Simulation summary

DD-r²SCANH gives anatase (TiO2) a calculated maximum bandgap in the neighbourhood of the Fermi energy of 3.962 eV and a calculated gap between the highest occupied and lowest unoccupied levels of 3.962 eV. When it is measured, the band gap is 3.2 eV (anatase).
DD-PBE0 gives As replacing vanadium in tetragonal zircon BiVO4 in I41/amd, No. 141 (1 of 6 replaced) a calculated maximum bandgap in the neighbourhood of the Fermi energy of 4.050 eV and a calculated gap between the highest occupied and lowest unoccupied levels of 4.050 eV.
DD-RSH-CAM gives a neutral vacant O site (site 1 of 8) in HfTi3O8 in Cm, No. 8 (36-site supercell) (remark: doubtful) a calculated maximum bandgap in the neighbourhood of the Fermi energy of 2.692 eV, a cell spin magnetic moment of 2 Bohr magnetons and a maximum local spin moment of 0.868 Bohr magnetons.
r²SCAN+D3(BJ)-ATM predicts that Mo replacing Ti in antiferrodistortive SrTiO3 (1 of 8 replaced) has a calculated maximum bandgap in the neighbourhood of the Fermi energy of 1.703 eV and a calculated gap between the highest occupied and lowest unoccupied levels of 0.000 eV. When undoped SrTiO3 (perovskite, I4/mcm) is measured, the band gap is 3.22 eV (single crystal, 8 K, photoluminescence).
PBEsol+D3(BJ) gives Al7As3Sb4 in R3m, No. 160 a calculated maximum bandgap in the neighbourhood of the Fermi energy of 0.430 eV and a calculated gap between the highest occupied and lowest unoccupied levels of 0.430 eV.
N12 predicts that Mg replacing Sn in cubic SnO2 in Pa-3, No. 205 (1 of 16 replaced) has a calculated maximum bandgap in the neighbourhood of the Fermi energy of 1.081 eV and a calculated gap between the highest occupied and lowest unoccupied levels of 0.000 eV. Measurements on undoped SnO2 (rutile, P42/mnm) find a band gap of 3.8 eV (powder, UV-vis-NIR diffuse reflectance).
r²SCAN predicts that Ge replacing O in β-cristobalite SiO2 in I-42d, No. 122 (1 of 16 replaced) has a calculated maximum bandgap in the neighbourhood of the Fermi energy of 2.522 eV and a calculated gap between the highest occupied and lowest unoccupied levels of 1.429 eV. Experimentally, undoped SiO2 (quartz, P3121) has a band gap of 9.0 eV (approximate).
HSE predicts that neutral interstitial H in NaBe4As3 in P4/mmm, No. 123 (64-site supercell) has a calculated maximum bandgap in the neighbourhood of the Fermi energy of 0.682 eV, a calculated gap between the highest occupied and lowest unoccupied levels of 0.682 eV and a cell spin magnetic moment of 1 Bohr magnetons.